{"compound": "Ba2ZrNbO6", "space_group": "Fm-3m", "method": "PBEsol", "remark": "without LO-TO splitting", "highest-frequency Γ mode without LO–TO splitting [cm^-1]": 755}
{"compound": "ordered PbS0.8Te0.2", "space_group": "R-3m", "method": "PET-OMat-S (machine-learned potential)", "remark": "without LO-TO splitting", "highest-frequency Γ mode without LO–TO splitting [cm^-1]": 220}
{"compound": "AgCuGa2Se4", "space_group": "I-4", "system": "external pressure of 6 GPa", "method": "LDA", "remark": "without LO-TO splitting", "highest-frequency Γ mode without LO–TO splitting [cm^-1]": 286}
{"compound": "NbReMo2Se8", "space_group": "Pmm2", "method": "rVV10", "remark": "without LO-TO splitting", "highest-frequency Γ mode without LO–TO splitting [cm^-1]": 310}
{"compound": "Nb2PtAl3", "space_group": "Cmmm", "system": "+1% biaxial strain in the (001) plane", "method": "r²SCAN", "remark": "without LO-TO splitting", "highest-frequency Γ mode without LO–TO splitting [cm^-1]": 343}
{"compound": "Ta3Ge5As", "space_group": "C2", "method": "PET-MAD-S 1.6 (machine-learned potential)", "remark": "without LO-TO splitting", "highest-frequency Γ mode without LO–TO splitting [cm^-1]": 244}
{"compound": "InPS2Se2", "space_group": "P1", "method": "r²SCAN", "remark": "without LO-TO splitting", "highest-frequency Γ mode without LO–TO splitting [cm^-1]": 527}
{"compound": "ordered Sr0.5Ca0.5N2", "space_group": "C2", "system": "-1% uniaxial deformation along [010]", "method": "HSE06", "remark": "without LO-TO splitting", "highest-frequency Γ mode without LO–TO splitting [cm^-1]": 1666}
{"compound": "Ga2AlAsSb2", "space_group": "P3m1", "system": "+2.25% uniaxial deformation along [0001]", "method": "PBEsol", "remark": "without LO-TO splitting", "highest-frequency Γ mode without LO–TO splitting [cm^-1]": 317}
{"compound": "rocksalt ScSe", "system": "under biaxial strain of +1.5% in the (110) plane, other dimensions fixed", "method": "HSE06", "remark": "without LO-TO splitting", "highest-frequency Γ mode without LO–TO splitting [cm^-1]": 237}
{"compound": "SrMgZnN2", "space_group": "I4mm", "method": "MACE-MPA-0 (machine-learned potential)", "remark": "without LO-TO splitting", "highest-frequency Γ mode without LO–TO splitting [cm^-1]": 727}
{"compound": "TiZrIn", "space_group": "P63/mmc", "method": "HSE06", "remark": "without LO-TO splitting", "highest-frequency Γ mode without LO–TO splitting [cm^-1]": 243}
{"compound": "AgGeSiP3", "space_group": "Cm", "method": "PET-OMAD-S (machine-learned potential)", "remark": "without LO-TO splitting", "highest-frequency Γ mode without LO–TO splitting [cm^-1]": 488}
{"compound": "Ta2GaC MAX phase", "space_group": "P63/mmc", "system": "-1.2% uniaxial deformation along [1-100]", "method": "PBEsol", "remark": "without LO-TO splitting", "highest-frequency Γ mode without LO–TO splitting [cm^-1]": 697}
{"compound": "kesterite Cu2ZnSnSe4", "system": "-2% uniaxial deformation along [001]", "method": "r²SCAN", "remark": "without LO-TO splitting", "highest-frequency Γ mode without LO–TO splitting [cm^-1]": 226, "measured": "unstrained Cu2ZnSnSe4 (I-4): highest zone-centre phonon = 236 cm⁻¹ (powder, Raman)"}
{"compound": "ordered Ga0.25In0.5Al0.25N", "space_group": "I-4", "method": "PBEsol", "remark": "without LO-TO splitting", "highest-frequency Γ mode without LO–TO splitting [cm^-1]": 669}